First-principles data

Task: estimate the EAM (force field) result for Ag2Ni7 [#189].
Answer: elastic modulus C44 3.58 GPa and Poisson's ratio (Voigt–Reuss–Hill average) 0.446

Q: What does r2SCAN+D3(BJ) give for SeS2 [#205]?
A: The ΔEf is 0.49 eV/atom.

Q: What does PBEsol give for Al5GaInP7 [#160] (remark: without LO-TO splitting)?
A: The maximum zone-center phonon frequency (no LO-TO splitting) is 473 cm-1.

Q: What does r2SCAN+rVV10 give for ZrHfSe3Te [#6]?
A: The volume per atom is 27.0 Å3/atom.

Q: What does HSE06 give for RbZn4As3 [P4/mmm] (+0.5% biaxial strain in the (001) plane)?
A: The computed smallest direct gap is 0.580 eV.
Measurements on unstrained RbZn4As3 (P4/mmm) find a band gap of 0.58 eV (polycrystal, Arrhenius fit of intrinsic resistivity above 595 K).

Q: What does GLLB-SC give for ZnSnPbSe3 [#156]?
A: The average electron effective mass is 0.61 m_e.

Q: What does mBJ give for Sc4ZnMnSe8 [#216]?
A: The mh* (harmonic average over directions) is 0.455 m_e and the largest on-site spin moment is 4.227 μ_B.

Task: estimate the r2SCAN+D3(BJ) result for ZrNbSe2Te2 [#12].
Answer: average DOS within approximately ±0.2 eV of the Fermi level 0.469 states/eV per atom, VRH shear modulus G 24.66 GPa, E_VRH 59.14 GPa and Poisson's ratio (Voigt–Reuss–Hill average) 0.199

Task: estimate the rev-vdW-DF2 result for WSCl4 [P-1].
Answer: median optical excitation energy 4.102 eV

Task: estimate the PBEsol result for Zn2SSe [#160].
Answer: average electron effective mass 0.13 m_e

Q: What does MACE-MPA-0 (machine-learned potential) give for CaNi2AlGa [I-4m2]?
A: The lowest zone-center optical phonon frequency (negative if imaginary) is 123.1 cm-1.

Q: What does r²SCAN give for Co2Fe3Mn2 [#8] (shear strain of +5.4% between the [010] and [001] directions)?
A: The net spin moment is 2.67 μB per atom.